{"formula": "In2GaAs3", "sg": "Pm, #6", "xc": "DFT-HSE06", "calculated widest gap near the Fermi level [eV]": 0.532, "calculated gap between filled and empty levels [eV]": 0.532}
{"formula": "ordered HfSe1.5Te0.5", "sg": "Pm, #6", "case": "Vac_Te^0, 24 atoms/cell", "xc": "N12", "calculated widest gap near the Fermi level [eV]": 0.744, "calculated gap between filled and empty levels [eV]": 0.000}
{"formula": "Ca2Mn2O2SSe", "sg": "P1", "case": "neutral Se vacancy, 32-atom cell", "xc": "DFT-HSE06", "calculated widest gap near the Fermi level [eV]": 2.338, "calculated gap between filled and empty levels [eV]": 2.338, "net spin moment of the cell [μB]": 0.000, "largest spin moment on one atom [μB]": 4.153}
{"formula": "MgZn5S4Se2", "sg": "Cm, #8", "case": "Cu_i^0, 24 atoms/cell", "xc": "LDA+U", "calculated widest gap near the Fermi level [eV]": 1.691, "calculated gap between filled and empty levels [eV]": 0.000}
{"formula": "2H delafossite CuAlO2", "case": "Ag_Cu, site fraction 1/8", "xc": "DFT-r2SCAN", "calculated widest gap near the Fermi level [eV]": 2.092, "calculated gap between filled and empty levels [eV]": 2.092}
{"formula": "YInAl6N8", "sg": "Pm, #6", "case": "Vac_Al^0 (site 2 of 6), 32 atoms/cell", "xc": "DFT-PBEsol", "calculated widest gap near the Fermi level [eV]": 1.102, "calculated gap between filled and empty levels [eV]": 0.000}
{"formula": "ordered Ga0.6Al0.4P0.4As0.6", "sg": "Cm, #8", "xc": "DD-RSH-CAM", "calculated widest gap near the Fermi level [eV]": 2.107, "calculated gap between filled and empty levels [eV]": 2.107}
{"formula": "CaNb2O6", "sg": "C2/m", "xc": "BLYP", "calculated widest gap near the Fermi level [eV]": 3.734, "calculated gap between filled and empty levels [eV]": 3.734}
{"formula": "Sr3Ca3As4P2", "sg": "P-62m, #189", "case": "P_As^0, 36 atoms/cell", "xc": "DFT-HSE06", "calculated widest gap near the Fermi level [eV]": 0.789, "calculated gap between filled and empty levels [eV]": 0.789}
{"formula": "zinc-blende GaAs", "sg": "F-43m, #216", "case": "Ta_Ga, site fraction 1/16", "xc": "HISS", "remark": "doubtful", "calculated widest gap near the Fermi level [eV]": 1.318, "experimental value": "undoped GaAs (cubic, F-43m): band gap 1.42 eV (direct)"}
{"formula": "LiAlTe2", "sg": "I-42d", "xc": "PBEsol+D3", "calculated widest gap near the Fermi level [eV]": 2.314, "calculated gap between filled and empty levels [eV]": 2.314}
{"formula": "Pb3Se2Te", "sg": "P2/m, #10", "case": "Vac_Te^0, 24 atoms/cell", "xc": "DFT (LDA)", "calculated widest gap near the Fermi level [eV]": 0.241, "calculated gap between filled and empty levels [eV]": 0.000}
{"formula": "CaHfO3", "sg": "Imma, #74", "case": "Vac_Hf^0, 30 atoms/cell", "xc": "DFT-HSE06", "calculated widest gap near the Fermi level [eV]": 3.703, "calculated gap between filled and empty levels [eV]": 0.000, "net spin moment of the cell [μB]": 4, "largest spin moment on one atom [μB]": 0.573}
{"formula": "ordered Hg0.125Zn0.875Se0.125Te0.875", "sg": "Pm, #6", "xc": "M08-HX", "calculated widest gap near the Fermi level [eV]": 4.027, "calculated gap between filled and empty levels [eV]": 4.027}
{"formula": "rock-salt YN", "sg": "Fm-3m, #225", "xc": "DFT-r2SCAN", "calculated widest gap near the Fermi level [eV]": 0.597, "calculated gap between filled and empty levels [eV]": 0.597, "experimental value": "band gap 1.5 eV"}
{"formula": "Ba2AuP", "sg": "R3m, #160", "case": "S_P, site fraction 1/7", "xc": "vdW-DF-cx", "calculated widest gap near the Fermi level [eV]": 0.804, "calculated gap between filled and empty levels [eV]": 0.000}
{"formula": "Li7TaO6", "sg": "R3, #146", "case": "As_Li (site 1 of 3), site fraction 1/14", "xc": "DFT-HSE06", "calculated widest gap near the Fermi level [eV]": 3.126, "calculated gap between filled and empty levels [eV]": 3.126}
{"formula": "tetragonal PbTiO3", "sg": "P4mm, #99", "case": "P_Pb, site fraction 1/8", "xc": "HISS", "calculated widest gap near the Fermi level [eV]": 2.732, "calculated gap between filled and empty levels [eV]": 0.671, "net spin moment of the cell [μB]": 1, "largest spin moment on one atom [μB]": 0.325}
{"formula": "PtS", "sg": "P42/mmc, #131", "case": "vanadium dopant on a platinum site, site fraction 1/16", "xc": "RS-DDH", "calculated widest gap near the Fermi level [eV]": 0.870, "calculated gap between filled and empty levels [eV]": 0.870, "largest spin moment on one atom [μB]": 2.529, "experimental value": "undoped PtS (P42/mmc): band gap 1.4 eV (powder, diffuse reflectance)"}
{"formula": "ordered Hg0.25Zn0.75Se", "sg": "P3m1, #156", "case": "Vac_Se^0 (site 3 of 4), 32 atoms/cell", "xc": "DFT-HSE06", "calculated widest gap near the Fermi level [eV]": 1.491, "calculated gap between filled and empty levels [eV]": 1.491}
{"formula": "Si2GeSn", "sg": "I212121", "xc": "DFT-HSE06", "calculated widest gap near the Fermi level [eV]": 0.797, "calculated gap between filled and empty levels [eV]": 0.797}
{"formula": "ordered Sn0.375Ge0.625Se0.125Te0.875", "sg": "P1, #1", "case": "S_Te (site 2 of 7), site fraction 1/14", "xc": "DFT-HSE06", "calculated widest gap near the Fermi level [eV]": 0.498, "calculated gap between filled and empty levels [eV]": 0.498}
{"formula": "InGa6P3As4", "sg": "P1, #1", "case": "Vac_Ga^0 (site 6 of 6), 28 atoms/cell", "xc": "MS2", "calculated widest gap near the Fermi level [eV]": 1.109, "calculated gap between filled and empty levels [eV]": 0.000}
{"formula": "ordered SnGe1.5Si0.5N4", "sg": "R3m, #160", "case": "Sn_Ge^0, 28 atoms/cell", "xc": "DFT-r2SCAN", "calculated widest gap near the Fermi level [eV]": 1.872, "calculated gap between filled and empty levels [eV]": 1.872}